| compound | space group | system | theory | remark | result | measured |
|---|---|---|---|---|---|---|
| Mn₂Ca₂N | P4/mmm, No. 123 | -1% biaxial strain parallel to (001) | PBE | - | lattice parameter a 5.010 Å; c-axis length 3.757 Å; ρ 3.594 g/cm3; average nearest-neighbour interatomic distance 2.379 Å; minimum distance from Mn to its nearest neighbors 1.878 Å; longest Mn bond length in the first coordination shell 3.131 Å | - |
| Na2WO4 | Fd-3m | at 5 GPa | PBE | - | cell volume per atom 13.1 Å³ per atom | Na2WO4 (Fd-3m) at ambient pressure: volume 13.59 Å³/atom (298 K, diffraction) |
| thallium arsenic selenide | R3m, No. 160 | - | revPBE | without LO-TO splitting | highest Γ-point phonon frequency 226 cm^-1 | - |
| moissanite-6H (silicon carbide) | - | initialized in the P63mc phase | LAK | - | computed band gap 2.83 eV | band gap 3.0 eV (6H, 300 K) |
| Ge₂ScSbTe₅ | R3m, No. 160 | - | rev-vdW-DF2 | without LO-TO splitting | highest Γ-point phonon frequency 226 cm^-1 | - |
| HfVS3Se | P3m1 | - | rev-vdW-DF2 | - | magnetic moment 0.18 Bohr magnetons per atom | - |
| ordered NbAs₀.₅P₀.₅ | Imm2, No. 44 | - | PET-OMAD-S (machine-learned potential) | - | cell volume per atom 16.4 Å³ per atom | - |
| ordered InP₀.₂As₀.₈ | I4̄, No. 82 | - | MACE-MPA-0 (machine-learned potential) | - | heat of formation -0.25 eV atom⁻¹ | - |
| CrScLa₂ | Pmm2, No. 25 | - | LDA | - | cell volume per atom 24.0 Å³ per atom | - |
| ordered Ta₀.₅Nb₀.₅As₀.₅P₀.₅ | Imm2, No. 44 | -1.5% biaxial strain parallel to (001) | PBE | - | mean carrier speed at the Fermi energy 3.349 10⁵ m/s; total energy per atom referenced to zero strain 8.293 meV/atom; direction-averaged in-plane stress σip (positive for tension) -5.186 GPa | - |
| MoNb₇N₈ | Pmm2, No. 25 | +2.4% biaxial strain parallel to (010), zero out-of-plane strain | rev-vdW-DF2 | - | density of electronic states g(E) within roughly 0.4 eV on either side of the Fermi level 0.255 states/eV per atom | - |
| WVO4 | Cmmm | - | PBEsol | - | magnetic moment 0.34 Bohr magnetons per atom | - |